DFT results

We ran RPBE on CsO6Rh3(110) (space group #81) and found that its DFT (RPBE) adsorption energy for O* is 1.98 eV.
We ran PBEsol+U+V on Ca7Mn8O48Si17 (space group #1) (element: Mn) and found that its average Hubbard interaction ⟨U⟩ by the linear-response (LR) method is 6.63 eV, its average metal–ligand intersite Hubbard V from linear response is 0.95 eV and its fraction of d character at the top of the valence band in PBEsol+U+V is 1 %.
When 2H-SSeW is calculated with HSE06 hybrid DFT, the calculated min. direct gap is 2.15 eV. As measured, SSeW (alloy, P63/mmc) has an optical gap of 1.77 eV (1 layer, micro-photoluminescence peak).
We ran r2SCAN meta-GGA on BeO4Zn3 (space group #31) and found that its magnetic moment is 0.00 μB per atom.
When ScMg2Rh2 (space group I4/mmm) is calculated with r2SCAN meta-GGA, the calculated energy band gap is 0.00 eV.
When Cd2F2S (space group #164) is calculated with r2SCAN+rVV10, the volume per atom is 15.8 Å3/atom.
We ran r2SCAN meta-GGA on Sc5Zr3 (space group #38) and found that its bulk modulus B_0 is 70 GPa.
We ran optB86b-vdW on BiPb (space group #63) and found that its magnetic moment is 0.00 μB per atom.
We ran HSE06 hybrid DFT on Li4N6Si2Sr3 (space group #8) and found that its calculated energy band gap is 3.64 eV.
When IrLaSi3(100) (space group #107) is calculated with r2SCAN meta-GGA, the surface energy per unit area is 1.30 J/m2.
We ran r2SCAN meta-GGA on CsSiTe2 (space group #1) and found that its enthalpy of formation is -0.63 eV atom⁻¹.
When Sc2O3 (space group C2/m) is calculated with r2SCAN meta-GGA, the density is 3.81 g cm⁻³ and the cohesive energy is 7.09 eV atom⁻¹. Experimentally, Sc2O3 (Ia-3) has a cohesive energy of 7.03 eV per atom (with the zero-point motion left in, extrapolated to 0 K, from enthalpies of formation and atomisation). Experimentally, Sc2O3 (cubic, Ia-3) has a density of 3860 kg/m³.
We ran the study of a defect (r2SCAN+rVV10, along one configuration coordinate) on an In-on-Sn substitution in I6PbSn2 (space group #162) (remark: relaxed again to a c axis 8% shorter than its try's) and found that its width of the acceptor-related luminescence band at room temperature is 0.43 eV and its defect electron-phonon coupling strength (Huang-Rhys S) is 61.5.
We ran r2SCAN+rVV10 on CaBeSi2S6 (space group P4/nbm) and found that its enthalpy of formation is -1.18 eV atom⁻¹.
We ran r2SCAN meta-GGA on AlNbO3 (space group #189) and found that its elastic modulus is 285 GPa.
We ran r2SCAN+rVV10 on As5Au2CsLa8Sn2Te2 (space group #166) and found that its magnetic moment is 0.00 μB per atom.